Computed values

* Sr3BaSi4N8 (Cm, #8): DFT (PBEsol) calculated smallest direct gap 2.761 eV
* ZnSn2MgO4 (Imm2, #44), at 3 GPa: DFT-LDA calculated smallest direct gap 1.420 eV
* In4Se3S (P3m1, #156), +1.2% biaxial strain in the (0001) plane: DFT-LDA (remark: doubtful: the gap is so narrow that the bands may be crossed or inverted) calculated smallest direct gap 0.086 eV
* ZnCdCl4 (C2/m, #12), +3% shear strain between [010] and [001]: HSE06@PBE calculated smallest direct gap 5.178 eV
* bismuth telluride, two-dimensional structure: DFT (PBE) calculated smallest direct gap 1.238 eV
* AlGa3Sb4 (Pmm2, #25), +0.75% uniaxial strain along [010]: HSE06@PBE calculated smallest direct gap 0.908 eV
* CdSe2O5 (C2/c): HSE06@PBE calculated smallest direct gap 4.705 eV
* MgSn5O6 (Cm), +2.4% uniaxial strain along [010], other dimensions held: HSE06+D3(BJ) calculated smallest direct gap 2.481 eV
* GaAlPAs (Pmc21, #26), +2.4% shear strain between [001] and [010]: PBEsol+D3(BJ) calculated smallest direct gap 1.225 eV
* anatase (titanium dioxide), at 4.5 GPa: GFN1-xTB (tight binding) calculated smallest direct gap 1.746 eV [measured: TiO2 (anatase, I41/amd) at ambient pressure: smallest direct gap 3.5 eV]
* HfGeO4 (I41/a): HSE06@PBE calculated smallest direct gap 6.272 eV
* CuAu-ordered AlGaN2: WC calculated smallest direct gap 2.942 eV
* MgCdS2 (R3m, #160), +1% biaxial strain in the (0001) plane: DFT (PBE) calculated smallest direct gap 1.815 eV
* InGa2P3 (I-4m2): WC calculated smallest direct gap 1.076 eV
* anatase hafnium oxide, +2.4% shear strain between [110] and [001]: HSE06@PBE calculated smallest direct gap 6.576 eV [measured: unstrained HfO2 (phase not stated): smallest direct gap 5.9 eV]
* Ga5P2As3 (Imm2, #44): PBE0 calculated smallest direct gap 2.469 eV [measured: GaAs0.6P0.4 (alloy, F-43m): band gap 1.91 eV (300 K)]